Simulation summary

MACE-MPA-0 (machine-learned potential) gives Hf3Co3Ge2Si (P-6) a C44 of 128.9 GPa.

PBEsol gives InGa3Al2N6 (Cm) (+2% biaxial strain in the (001) plane, other dimensions held) an electron band mass of 0.18 m_e.

SevenNet-l3i5 (machine-learned potential) predicts that ordered Sn0.25Ge0.625Si0.125 (P3m1) (+1.12% shear strain between [11-20] and [1-100]) has an E_strained − E_unstrained of 0.226 meV atom⁻¹ and a shearing stress of 0.247 GPa.

PBE gives Na2ZnSi2O6 (Fdd2) (+1.5% uniaxial strain along [010]) a V/N of 13.5 Å^3/atom. In experiments on unstrained Na2ZnSi2O6 (Fdd2), the volume is 12.87 Å³/atom (diffraction).

PBE gives 8H-ZnS (+1.5% uniaxial strain along [0001]) an εs of 9.5. Measurements on unstrained ZnS (phase not stated) find a static permittivity of 8.3 (300 K).

MACE-MPA-0 (machine-learned potential) gives Zn2AsBr (R3m) a lowest optical-branch frequency at the BZ center (negative for an imaginary mode) of -40.92 cm⁻¹.

PBEsol predicts that FePtPdNi (Pmmm) (-1% uniaxial strain along [001]) has a magnetic moment of 1.18 μB per atom.

r2SCAN gives rocksalt VC a V/N of 9.0 Å^3/atom. In experiments on it, the volume is 9.14 Å³/atom (diffraction).

PBE+D3 predicts that ordered Ga0.75Al0.25P0.5As0.5 (Pm) (+0.8% biaxial strain in the (001) plane) has a theoretical Eg (direct) of 1.103 eV.

PBEsol gives a 2D sheet of ordered MoS0.5Se1.5 (+1.5% biaxial strain in its plane) an electron band mass of 0.48 m_e.

PBE predicts that Co3NiSi4 (R3) (+3% biaxial strain in the (0001) plane, other dimensions held) has an average nearest-neighbor distance of 2.358 Å, a shortest Ni–X distance (X in the first shell) of 2.356 Å and a largest Ni–ligand distance in the first coordination shell of 2.784 Å.

PBE gives fluorite-type MgF2 (Fm-3m) (at 4 GPa) a theoretical Eg (direct) of 7.088 eV. Measurements on MgF2 (P42/mnm) at ambient pressure find a band gap of 12.2 eV.